Task: estimate the DFT (PBE) result for FeCr2As12 (P21/c).
Answer: volume 19.5 Å³/atom

Task: estimate the PET-MAD-S 1.6 (machine-learned potential) result for MoVNbSi6 (P2).
Answer: volume 13.4 Å³/atom

Q: What does DFT (PBE) give for WNb2CN2 (Ima2)?
A: The volume is 10.8 Å³/atom.

Task: estimate the revPBE result for ordered Si0.5Ge0.25Sn0.25 (P-4m2).
Answer: volume 25.6 Å³/atom

Q: What does DFT (PBEsol) give for ordered TlGaSe0.5Te1.5 (Fmm2)?
A: The volume is 28.4 Å³/atom.

Q: What does DFT (PBEsol) give for half-Heusler SnAuMg?
A: The volume is 22.0 Å³/atom.
In the lab, it shows a volume of 21.95 Å³/atom (diffraction).

Q: What does MACE-MPA-0 (machine-learned potential) give for Hf2CSi (Pmmn)?
A: The volume is 15.6 Å³/atom.

Task: estimate the DFT (PBEsol) result for ordered Y2Mg0.5Zn0.5S4 (F-43m).
Answer: volume 23.5 Å³/atom